First-principles data

tetragonal FeIr₂Ni (space group I4̄m2, #119); PBEsol; atomic volume: 12 Å^3/atom
monoclinic Sb₂SeTe₂ (space group P2₁/m, #11); rVV10; atomic volume: 32 Å^3/atom; vs lab value: Sb2SeTe2 (R-3m): volume = 30.32 Å³/atom (302 K, diffraction)
monoclinic Ge₄La₃Pt₂ (space group C2/m, #12); MACE-MPA-0 (machine-learned potential); atomic volume: 24 Å^3/atom
In3Ga5Al2P6As4 (space group C2); SG4; atomic volume: 23 Å^3/atom
Ba3Ag2Au2In2 (space group Cm); PET-MAD-S 1.6 (machine-learned potential); atomic volume: 30 Å^3/atom
hexagonal AgAl₃Ga₂Li₃ (space group P6̄2m, #189); PBEsol; atomic volume: 16 Å^3/atom
monoclinic CdSeTeZn (space group Cc, #9); PET-OMAD-S (machine-learned potential); atomic volume: 28 Å^3/atom
orthorhombic O₆V₂Zn (space group Amm2, #38); PBEsol+U; atomic volume: 15 Å^3/atom; vs lab value: O6V2Zn (C2): volume = 11.07 Å³/atom (diffraction)
monoclinic AuTa₈ (space group C2/m, #12); PBEsol; atomic volume: 18 Å^3/atom
hexagonal CuNi₃Y₂ (space group P6₃/mmc, #194); r2SCAN; atomic volume: 15 Å^3/atom
monoclinic GeSn₂Te₄ (space group C2/m, #12); PET-OMAD-S (machine-learned potential); atomic volume: 30 Å^3/atom
tetragonal Co₅Si (space group P4/mmm, #123); PET-OMat-S (machine-learned potential); atomic volume: 11 Å^3/atom
tetragonal AuPdSn (space group I4mm, #107); MACE-MPA-0 (machine-learned potential); atomic volume: 19 Å^3/atom
Ba4Si5Ge3 (space group R3); PBEsol; atomic volume: 26 Å^3/atom
trigonal Br₆Cs₂Ta (space group P3̄m1, #164); WC; atomic volume: 33 Å^3/atom
tetragonal AgCl₂Cs; r2SCAN; atomic volume: 32 Å^3/atom; vs lab value: AgCl2Cs (Cmcm): volume = 29.84 Å³/atom (diffraction)
rhombohedral CN₄Y₅ (space group R3̄m, #166); r2SCAN; atomic volume: 15 Å^3/atom
orthorhombic Cs₄Li₂Na₂Se₃Te (space group Fmm2, #42); PET-OMat-S+D3(BJ) (machine-learned potential); atomic volume: 32 Å^3/atom
orthorhombic O₂Te (space group Ima2, #46); MS1; atomic volume: 17 Å^3/atom; vs lab value: O2Te (P41212): volume = 14.70 Å³/atom (diffraction)
orthorhombic CuGaHg₂Se₄ (space group Fmm2, #42); r2SCAN; atomic volume: 26 Å^3/atom
rhombohedral AlO₆SbZn₂ (space group R3, #146); SevenNet-l3i5+D3(BJ) (machine-learned potential); atomic volume: 10 Å^3/atom
tetragonal Fe₂Pt₃V (space group P4/mmm, #123); SevenNet-0 (machine-learned potential); atomic volume: 14 Å^3/atom
cubic CuS (space group F4̄3m, #216); MACE-MPA-0 (machine-learned potential); atomic volume: 18 Å^3/atom; vs lab value: CuS (P63/mmc): volume = 17.04 Å³/atom (diffraction)
hexagonal Cu₅Si (space group P6̄2m, #189); r2SCAN; atomic volume: 12 Å^3/atom
SnGe6Si (space group I-4); r²SCAN+D3(BJ); atomic volume: 24 Å^3/atom
orthorhombic Ir₂Ni (space group Pnma, #62); PET-OMat-S (machine-learned potential); atomic volume: 13 Å^3/atom
hexagonal AsPdY (space group P6₃mc, #186); PBEsol; atomic volume: 19 Å^3/atom
TiCoNi2Al2 (space group Cmmm); PET-OMat-S (machine-learned potential); atomic volume: 12 Å^3/atom
orthorhombic Co₃NiSi₄Ti₂ (space group C222, #21); r2SCAN; atomic volume: 13 Å^3/atom
Sr2TaTiNi2As4 (space group C222); SCAN+rVV10; atomic volume: 20 Å^3/atom
monoclinic Mo₆TaTi₂ (space group C2/m, #12); PBEsol; atomic volume: 16 Å^3/atom
orthorhombic Cd₂Cu₃MgY₃ (space group Amm2, #38); PET-MAD-S 1.6 (machine-learned potential); atomic volume: 21 Å^3/atom